DFT results

When Va_Ga⁰ (site 1 of 2) in monoclinic Ga2AlN3 in Cc (36-atom cell) is calculated with HSE06, the calculated widest gap near the Fermi level is 1.599 eV, the calculated gap between filled and empty levels is 0.557 eV, the net spin moment of the cell is 3 μB and the largest spin moment on one atom is 0.515 μB. Experiment gives Ga2AlN3 (alloy, P63mc) a band gap of 4.09 eV (film, photoluminescence peak).
When trigonal InGeO3 in P-31m is calculated with PBEsol, the elastic Debye temperature is 388.6 K.
We ran PBEsol on triclinic US2O9 in P-1 and found that its lattice constant a is 6.610 Å, its lattice constant b is 6.878 Å and its lattice constant c is 8.106 Å. Experiment gives it a = 6.478, b = 6.842, c = 8.001 Å (on the paper's own axes).
When a (110)-oriented surface of tetragonal MoRh4 in I4/m (8.5 Å film) is calculated with r²SCAN, the calculated band gap is 0.00 eV.